Calculated properties

TiGe2 (P6222) by DFT (r2SCAN) => volume 15.8 Å³ per atom [expt.: TiGe2 (Fddd): volume = 15.97 Å³/atom (diffraction)]
Co2Se3 (R-3c) by DFT-LDA => volume 15.5 Å³ per atom